Simulation summary

DFT-r2SCAN gives intermetallic Zr₂Au₄Zn₃ [C2/m, no. 12] a formation energy per atom of -0.4 eV/atom.
DFT-PBEsol gives Sb₂S₂Se [Immm, no. 71] a formation energy per atom of -0.2 eV/atom.
DFT-PBEsol gives TiSiC₂ [P6₃mc, no. 186] a formation energy per atom of -0.1 eV/atom.
DFT-HSE06 gives lutetium tungsten oxide (LuWO₄) [Cmmm, no. 65] a formation energy per atom of -2.6 eV/atom.
r²SCAN+D3(BJ)-ATM gives Bi₂Zr₃LuLa₄Sb₂ [C2, no. 5] (remark: doubtful: it includes the strain energy of another functional's geometry) a formation energy per atom of -0.8 eV/atom.
DFT-HSE06 predicts that titanium scandium nitride (Ti₂ScN) [R3̄m, no. 166] has a formation energy per atom of -0.9 eV/atom.
DFT-PBEsol gives yttrium tin telluride (Y₂SnTe₄) [P1, no. 1] (P1 order) a formation energy per atom of -1.0 eV/atom.
AM05 predicts that intermetallic Hf₃Zr₃VBi₂ [P6̄2m, no. 189] (remark: doubtful: it includes the strain energy of another functional's geometry) has a formation energy per atom of -0.2 eV/atom.
r²SCAN+D4 predicts that intermetallic Ba₄Cu₂Au [P1, no. 1] (P1 order) (remark: doubtful: it includes the strain energy of another functional's geometry) has a formation energy per atom of -0.1 eV/atom.
vdW-DF3-opt2 predicts that ordered Ge₀.₅Si₂.₅N₄ [I4̄, no. 82] has a formation energy per atom of -1.0 eV/atom.
PET-OMat-S (machine-learned potential) predicts that calcium tin sulfide (CaSnS₂) [P4/nmm, no. 129] (started as P21/m) has a formation energy per atom of -1.3 eV/atom.
PET-OMAD-S (machine-learned potential) predicts that intermetallic Ba₂CaAu [Pmmn, no. 59] has a formation energy per atom of -0.3 eV/atom.
optPBE-vdW predicts that barium tungsten gallium oxide (Ba₂WGaO₆) [Fm3̄m, no. 225] has a formation energy per atom of -2.6 eV/atom.
DFT-r2SCAN gives strontium cobalt fluoride (SrCoF₆) [R3̄m, no. 166] a formation energy per atom of -2.8 eV/atom.
DFT (LDA) predicts that intermetallic Pt₃Mg [I4/mmm, no. 139] (remark: doubtful: it includes the strain energy of another functional's geometry) has a formation energy per atom of -0.5 eV/atom. In the lab, Pt3Mg (Pm-3m) shows a formation enthalpy of -178 kJ/mol (powder, 298 K, solution calorimetry in tin).
DFT-PBEsol predicts that ZnCu₂Sr₂O₂Se₂ [I4/mmm, no. 139] has a formation energy per atom of -1.5 eV/atom.
r²SCAN+rVV10 gives GeIn₄STe₆ [P3̄m1, no. 164] a formation energy per atom of -0.3 eV/atom.
BEEF-vdW predicts that vanadium molybdenum platinum telluride (VMo₂PtTe₈) [P2/m, no. 10] (remark: doubtful: it includes the strain energy of another functional's geometry) has a formation energy per atom of -0.1 eV/atom.
DFT-HSE06 predicts that AlSn₄C₂Se [P6̄m2, no. 187] (remark: doubtful: it includes the strain energy of another functional's geometry) has a formation energy per atom of 0.7 eV/atom.
rVV10 gives C₁₂H₁₄N₄O₆Zn [P1̄, no. 2] a formation energy per atom of -0.5 eV/atom.
DFT-PBEsol predicts that NaIF [I4/mmm, no. 139] has a formation energy per atom of -1.7 eV/atom.
DFT (LDA) gives intermetallic MnCrIr₂ [P2/m, no. 10] (remark: doubtful: it includes the strain energy of another functional's geometry) a formation energy per atom of -0.2 eV/atom.
DFT-HSE06 gives sodium calcium bromide (Na₂CaBr₄) [I4/mmm, no. 139] a formation energy per atom of -1.8 eV/atom.
rev-vdW-DF2 predicts that TeAsI [P3m1, no. 156] has a formation energy per atom of -0.3 eV/atom.
PET-MAD-S 1.6 (machine-learned potential) predicts that SnMgPb₂Se₂S₂ [Pm, no. 6] has a formation energy per atom of -0.8 eV/atom.
DFT (LDA) gives Y4SnPTe2 [Imma] (C2/m order with 62% unlike pairs) (remark: doubtful: it includes the strain energy of another functional's geometry) a formation energy per atom of -1.3 eV/atom.
DFT-HSE06 predicts that intermetallic FeCo₄Pt [P6/mmm, no. 191] (remark: doubtful: it includes the strain energy of another functional's geometry) has a formation energy per atom of -0.2 eV/atom.
DFT-r2SCAN gives barium molybdenum oxide (Ba₃MoO₆) [C2/m, no. 12] a formation energy per atom of -2.8 eV/atom.
DFT-r2SCAN predicts that Ga₄InNAs₄ [R3m, no. 160] has a formation energy per atom of -0.3 eV/atom.
SOGGA11 predicts that hafnium titanium silicide (Hf₂TiSi₂) [C2/m, no. 12] has a formation energy per atom of -0.6 eV/atom.
PET-OMat-S+D3(BJ) (machine-learned potential) predicts that Cu2ZnTiS4 [Pmn21] has a formation energy per atom of -0.8 eV/atom.
MS0 gives barium rhodium bismuth oxide (BaRhBiO₆) [P3̄1c, no. 163] (remark: doubtful: it includes the strain energy of another functional's geometry) a formation energy per atom of -1.4 eV/atom.